First-principles data

MACE-MPA-0+D3(BJ) (machine-learned potential) gives Cd₄HgSe₅ (P3m1) (P3m1 site ordering, fraction of unlike pairs = 10%) a volume of 29 Å³ per atom.
MACE-MPA-0 (machine-learned potential) predicts that BaCd₂Sb₂ (P3̄m1) has a volume of 33 Å³ per atom.
PET-MAD-S 1.6 (machine-learned potential) predicts that CoAuSe₄ (P2₁/c) has a volume of 20 Å³ per atom.
DFT (LDA) predicts that SrGdCuO₄ (I4mm) has a volume of 12 Å³ per atom.
MACE-MPA-0+D3(BJ) (machine-learned potential) gives Zn₂NBr (Pnma) a volume of 18 Å³ per atom.
DFT-PBEsol predicts that LiAgIn₂Se₄ (I4̄) has a volume of 27 Å³ per atom.
SevenNet-l3i5 (machine-learned potential) gives CsTlCl3 (Fm-3m) (-1% biaxial strain in the (001) plane) a volume of 36 Å³ per atom.
DFT (LDA) gives BAlAsSb (Pmm2) a volume of 20 Å³ per atom.
DFT-r2SCAN gives AgCu2Al (R-3m) (at 4.5 GPa) a volume of 13 Å³ per atom.
DFT-PBEsol predicts that Sc₃In₂AlN₆ (C2/m) ((001)-plane biaxial strain: -0.8%) has a volume of 11 Å³ per atom.
MACE-MPA-0 (machine-learned potential) predicts that FePd2PtNi4 (P4mm) (+2.25% uniaxial strain along [001]) has a volume of 13 Å³ per atom.
DFT-PBE gives Ge₉Si (Imm2) a volume of 24 Å³ per atom.
SevenNet-0 (machine-learned potential) predicts that La₂AuGe₃Si₃ (Amm2) has a volume of 22 Å³ per atom.
DFT-PBEsol gives Co₃Au₃Sn₂ (R3̄m) a volume of 16 Å³ per atom.
DFT-PBE predicts that W₂MoO₉ (Cmmm) (+0.75% strain applied along the [010] axis) has a volume of 15 Å³ per atom.
DFT-PBEsol predicts that sodium ferrite (NaFeO₂) (C2/m) ((001)-plane biaxial strain: +1%) has a volume of 11 Å³ per atom. When unstrained NaFeO2 (Pna21) is measured, the volume is 13.60 Å³/atom (diffraction).
PET-OMat-S+D3(BJ) (machine-learned potential) gives yttrium tantalate (YTaO₄) (P2₁) ((001)-plane biaxial strain: -2%) a volume of 12 Å³ per atom. When unstrained YTaO4 (P2/c) is measured, the volume is 12.21 Å³/atom (diffraction).
PET-OMat-S (machine-learned potential) gives wurtzite aluminum phosphide (P6₃mc) (+2% strain applied along the [112̄0] axis) a volume of 21 Å³ per atom.
PET-MAD-S 1.6 (machine-learned potential) gives MoCoSi (P6̄2m) (-1.5% strain applied along the [112̄0] axis) a volume of 12 Å³ per atom.
DFT-PBEsol predicts that sodium hexafluorogallate (Na₃GaF₆) (Fm3̄m) has a volume of 13 Å³ per atom.
PBE+D3(BJ) gives TiMoSe₂Te₂ (Pm) a volume of 22 Å³ per atom.
DFT-PBEsol predicts that In₂GaP₂Sb (P3m1) has a volume of 26 Å³ per atom.
PET-OMat-S (machine-learned potential) predicts that InAl₂N₃ (Cmc2₁) (+0.75% strain applied along the [001] axis) has a volume of 12 Å³ per atom.
RPBE predicts that lanthanum arsenide (LaAs) (P6₃/mmc) (starting prototype: NiAs) has a volume of 31 Å³ per atom. Experiment gives LaAs (Fm-3m) a volume of 29.09 Å³/atom (diffraction).
PW91 gives SiTi (I-4m2) a volume of 16 Å³ per atom.
PBE+D3(BJ) predicts that NaSbCl₂I₂ (P3m1) (at 3 GPa) has a volume of 27 Å³ per atom.
MACE-MPA-0 (machine-learned potential) predicts that Hg₆ZnS₇ (I4̄m2) has a volume of 26 Å³ per atom.
PET-OMat-S (machine-learned potential) gives YNi5 (P6/mmm) a volume of 13 Å³ per atom. Experiment gives YNi5 (P6/mmm) a volume of 13.58 Å³/atom (diffraction).
MACE-MPA-0 (machine-learned potential) gives NaLi₂O₃ (Amm2) a volume of 11 Å³ per atom.
DFT-r2SCAN predicts that titanium dioxide (TiO₂) (P3₁21) (+0.5% strain applied along the [112̄0] axis) has a volume of 20 Å³ per atom. When unstrained TiO2 (P42/mnm) is measured, the volume is 10.38 Å³/atom (diffraction).
SevenNet-0 (machine-learned potential) predicts that Zn₂SeTe (P3m1) has a volume of 27 Å³ per atom.
DFT-PBE gives TiBiRu2O6 (R3) a volume of 12 Å³ per atom.